With PBEsol, we obtain for a two-dimensional (2D) nanosheet of GeSb₂Te₄ (GST124) (-0.75% biaxial strain in its plane) a calculated smallest direct gap of 0.555 eV. With HSE06@PBE, we obtain for tetragonal Rb₃CsI₂Br₂ [No. 139] a calculated smallest direct gap of 4.747 eV. With PW91, we obtain for hexagonal LuCdGe (lutetium cadmium germanide) [No. 194] (on the lattice of LuAuGe) a calculated band gap of 0.00 eV. Calculations on monoclinic sodium hydroxide (+1% biaxial strain in the (001) plane) with PBE+D4 yield a calculated band gap of 3.11 eV. In experiments on unstrained PtS (P42/mmc), the optical gap is 1.4 eV (at an unstated temperature, by diffuse reflectance). With GFN1-xTB (tight binding), we obtain for PtS [P42/mmc] (+0.5% biaxial strain in the (100) plane) a calculated band gap of 0.00 eV. Calculations on InGaNAs [P3m1] (+3.6% uniaxial strain along [1-100], other dimensions held) with PBE (remark: doubtful: it includes the strain energy of another functional's geometry) yield an energy relative to the unstrained cell of -10.17 meV/atom. With SevenNet-0 (machine-learned potential), we obtain for Ti2CO [P-6m2] a volume of 10.1 Å³/atom. Calculations on antiperovskite PbSr₃O with PBE yield a bulk modulus of 39 GPa. With LDA, we obtain for macedonite (PTO) a calculated smallest direct gap of 1.743 eV. With PBE+D3(BJ), we obtain for orthorhombic Nb₂MoReS₈ (niobium molybdenum rhenium sulfide) [No. 25] (+1.6% uniaxial strain along [100]) a volume of 17.9 Å³/atom. Calculations on KLiO [F-43m] with PBE yield a formation energy of -1.04 eV/atom. Calculations on tetragonal Nb-Mo-Ru compound NbMoRu₂ [No. 123] (+0.75% biaxial strain in the (100) plane) with MS2 yield a volume of 15.2 Å³/atom. Calculations on tetragonal RhO₂ (rhodium dioxide) [No. 141] with PBE yield a density of states within about 0.2 eV of the Fermi level of 0.746 states/eV per atom. Calculations on rhombohedral Sn₄C₃Ge [No. 160] (+2.4% biaxial strain in the (0001) plane, other dimensions held) with rev-vdW-DF2 yield a mean distance to the nearest neighbour of 2.277 Å, a shortest distance from Sn to its first shell of neighbours of 2.220 Å and a longest distance from Sn to its first shell of neighbours of 2.303 Å. With PBEsol, we obtain for monoclinic Ta₄NbC₅ (tantalum niobium carbide) [No. 12] a formation energy of -0.67 eV/atom. Calculations on HfTiO4 [P-4m2] (at 6 GPa) with PBEsol yield a volume of 10.0 Å³/atom. Calculations on cubic barium zirconate [No. 221] (+1.2% biaxial strain in the (110) plane) with PET-MAD-S 1.6+D3(BJ) (machine-learned potential) yield an energy relative to the unstrained cell of 4.126 meV/atom and a mean in-plane stress, positive in tension of 3.638 GPa. With WC, we obtain for InGaAl2N4 [P-42m] a mean electron effective mass of 0.21 m_e. Calculations on hexagonal Cu-Co compound CuCo₃ [No. 187] (+3.38% shear strain between [1-100] and [0001]) with PBE yield a mean distance to the nearest neighbour of 2.452 Å, a shortest distance from Cu to its first shell of neighbours of 2.499 Å and a longest distance from Cu to its first shell of neighbours of 2.634 Å. Calculations on cubic rubidium cadmium chloride with HSE06 yield a calculated smallest direct gap of 3.366 eV. With PBEsol, we obtain for Cs2YAsSe [P-6m2] (+2.4% uniaxial strain along [11-20], other dimensions held) an energy relative to the unstrained cell of 2.832 meV/atom and a uniaxial stress, positive in tension of 0.911 GPa. With LDA, we obtain for tetragonal ZnSnO₂ (zinc tin oxide) [No. 99] (remark: doubtful) a mean electron effective mass of 0.34 m_e. With PBE, we obtain for trigonal Ga₄AsSb₃ [No. 156] a density of states within about 0.2 eV of the Fermi level of 0.037 states/eV per atom. With rev-vdW-DF2, we obtain for ZrTi3NbN5 [I4mm] a density of states within about 0.2 eV of the Fermi level of 0.388 states/eV per atom. Calculations on monoclinic GaCdS₂Cl [No. 10] with PBE yield a calculated smallest direct gap of 0.767 eV. With PBEsol, we obtain for HfNiGe2Si2 [C2] (on the lattice of TiNiGe2Si2) a mean distance to the nearest neighbour of 2.566 Å and a mean distance from the Hf site to its 10 nearest neighbours of 2.673 Å. Calculations on AgCuHgI4 [P222] (+2% biaxial strain in the (001) plane) with PBE yield an energy relative to the unstrained cell of 1.828 meV/atom and a mean in-plane stress, positive in tension of 0.402 GPa. Calculations on orthorhombic Ni-Ag-Cu-Sn compound Ni₃Ag₂CuSn₂ [No. 25] with PBEsol yield a calculated band gap of 0.00 eV. With PBE, we obtain for trigonal Sn₃Ge₁₃ (tin germanide) [No. 156] (remark: without LO-TO splitting) a highest zone-center phonon frequency of 262 cm-1. With HSE06@PBE, we obtain for a two-dimensional (2D) nanosheet of Hf₃Se₅Te an electron affinity of 4.51 eV. In experiments on AlN (P63mc), the band gap is 6.2 eV (2H, direct). With GW (G0W0 from PBE), we obtain for AlN (aluminum nitride) a calculated smallest direct gap of 5.582 eV. Calculations on tetragonal Sr₂RhO₄ (distrontium rhodate) [No. 139] (at 15 GPa) with PBEsol yield a change in volume of -8.474 %.